First-principles data

crystal & space group & system & functional & remark & result & lab value \\
\hline
AgCu$_2$PS$_4$ & Pmn2$_1$, no. 31 & carbon replacing sulfur (site 1 of 3), 1 out of 16 & r²SCAN & - & unit-cell edge length a 7.513 Å; b-axis lattice constant 6.261 Å; unit cell dimension c 6.128 Å; ⟨d⟩ from the doped site to its 4 NNs 1.938 Å; change in average atomic volume -2.424 % & - \\
BaCoO$_3$ (0 1 0) & Cmcm, no. 63 & 9.6 Å thick layer & r²SCAN+rVV10 & - & CBM depth below vacuum 3.3 eV & - \\
Fe$_8$Zn & I4/mmm, no. 139 & neutral boron interstitial, 27-atom simulation cell & GGA-PBEsol & doubtful & cell spin magnetic moment 49.93 μ_B & - \\
HCuOF & P21/c & neutral F vacancy, 32-atom cell & TM & - & cell spin magnetic moment 1 μ_B; largest local spin magnetic moment μ$_{spin}$ 0.672 μ_B & - \\
BaMg$_2$Au & - & (001) slab, ca. 13 Å thick, in the ordered crystal's own setting & HSEsol & - & work function 3.2 eV & - \\
Y$_2$ZrZn$_3$ (10$\bar{1}$0) & P$\bar{3}$m1, no. 164 & 4.2 Å thick layer & PET-OMAD-S (machine-learned potential) & - & E$_{surf}$ 1.2 J/m² & - \\
BaRh$_2$Sn (10$\bar{1}$0) & P6$_3$/mmc, no. 194 & 3.9 Å thick layer & BLYP & - & average DOS within approximately ±0.2 eV of the Fermi level 1.058 states/eV per atom & - \\
La$_2$MnRh$_4$Ge$_3$ & P$\bar{4}$m2, no. 115 & - & PBEsol+DMFT & not the ground state & highest long-lived on-site d-electron moment in the paramagnetic (PM) phase 3.655 μ_B; maximum short-time (τ = 0) d-shell moment 3.794 μ_B & - \\
Na3MoCl6 & P-31c & neutral Cl vacancy, 40-atom cell & DSH & - & calculated largest spacing between adjacent energy levels near the Fermi level 4.370 eV; calculated energy of the lowest unoccupied state relative to the highest occupied state 4.370 eV; cell spin magnetic moment 13 μ_B; largest local spin magnetic moment μ$_{spin}$ 2.950 μ_B & - \\
SmCoSb2 & P4/nmm & - & vdW-DF2 & - & average DOS within approximately ±0.2 eV of the Fermi level 1.705 states/eV per atom; near-E$_F$ spin polarization 72.59 %; largest local spin magnetic moment μ$_{spin}$ 5.370 μ_B & - \\
Pb$_2$Cd$_2$S$_3$Te (0 1 0) & Cm, no. 8 & 6.1 Å thick layer & HSE & doubtful: the cells may differ in a second way, such as a distortion that only some of them made, so their differences needn't come from the stated change & calculated band-gap energy 2.2 eV & - \\
Sn$_3$CSi$_{12}$ & Fmm2, no. 42 & - & PET-MAD-S 1.6 (machine-learned potential) & - & θ$_D$ from the mean sound velocity 457.9 K & - \\
Y$_3$RhAl$_3$Sn$_2$ (10$\bar{1}$0) & P$\bar{6}$2m, no. 189 & 12.4 Å thick layer & r²SCAN+SOC & - & work function 3.4 eV & - \\
SnGe$_2$STe$_2$ & P3m1, no. 156 & lead replacing germanium (next to 3 S and 3 Te), 1 out of 8 & LDA & doubtful: it includes the strain energy of another functional's geometry & substitution energy -0.4 eV & - \\
BaCoTe2O8 & C2/m & (100) surface, 12.7 Å film & HISS & doubtful: it includes the strain energy of another functional's geometry & E$_{surf}$ 1.0 J/m² & - \\
BaSr3Ti4O12 & P4/mmm & Ca substituting for Sr (site 1 of 2), 1 in 6 & r²SCAN & - & unit-cell edge length a 3.923 Å; unit cell dimension c 15.69 Å; ⟨d⟩ from the doped site to its 12 NNs 2.747 Å; change in average atomic volume -0.492 % & - \\
TaMoS$_2$Te$_2$ & P3m1, no. 156 & chlorine replacing sulfur (site 2 of 4), 1 out of 12 & rVV10 & doubtful & cell spin magnetic moment 0.179 μ_B & - \\
thortveitite-type In2Ge2O7 & C2/m & Si substituting for Ge, 10% Si & HSE & - & calculated largest spacing between adjacent energy levels near the Fermi level 3.967 eV; calculated energy of the lowest unoccupied state relative to the highest occupied state 3.967 eV & undoped In2Ge2O7 (C2/m): band gap = 4.43 eV \\
AuCoS2 & P63/mmc & (11-20) surface, 8.3 Å film & r²SCAN & - & E$_{surf}$ 0.9 J/m² & - \\
Y$_2$Se$_3$ & C2/c, no. 15 & - & WC & - & calculated smallest direct gap 1.333 eV & - \\
RhPd$_5$ (0 1 0) & Cmmm, no. 65 & 17.4 Å thick layer & optB88-vdW & - & work function 5.1 eV & - \\
KBiS$_2$ (11$\bar{2}$0) & P$\bar{3}$m1, no. 164 & 8.1 Å thick layer & HSE & - & calculated smallest direct gap 2.665 eV & bulk KBiS2 (alloy, Fm-3m): band gap = 1.23 eV (diffuse reflectance) \\
Al$_4$NP$_3$ (11$\bar{2}$0) & R3m, no. 160 & 3.7 Å thick layer & LDA & - & ionization energy 6.1 eV & - \\
ZrNi$_5$Al$_4$ & P4/mmm, no. 123 & - & LDA & - & average DOS within approximately ±0.2 eV of the Fermi level 0.581 states/eV per atom & - \\